Simulation summary

Calculations on Zn(OH)2·H2O (space group Pna21) with r2SCAN+rVV10 yield a density of 3.28 g/cm³ and a cohesive energy of 3.63 eV/atom. With r2SCAN+U, we obtain for Cr1 F7 Ta1 (space group C2/c, #15) a theoretical band gap of 1.46 eV. With r2SCAN+rVV10, we obtain for Ba1 Ni1 Sb1 (space group P-6m2, #187) a volume of 27.6 Å³/atom. With an optimally tuned hybrid with spin-orbit coupling, we obtain for Ba2BiTaO6 (space group R-3) a theoretical band gap of 3.36 eV. Measurements on Ba2BiTaO6 (R-3) find a band gap of 3.2 eV (film, 40 nm, optical absorption). With DFT-PBE, we obtain for B1 Nb1 O1 Sc1 (space group Cmcm, #63) a formation energy of -1.78 eV/atom. With DFT-r2SCAN, we obtain for Cd2Ru2O7 (space group Fd-3m) a net magnetic moment of 0.00 μB/atom. Calculations on Hf1 Li1 O4 Ti1 (space group Imma, #74) with DFT-HSE06 yield a theoretical least direct gap of 2.45 eV. With DFT-r2SCAN, we obtain for Cu4 In1 Y1 (space group F-43m, #216) a volume of 15.4 Å³/atom.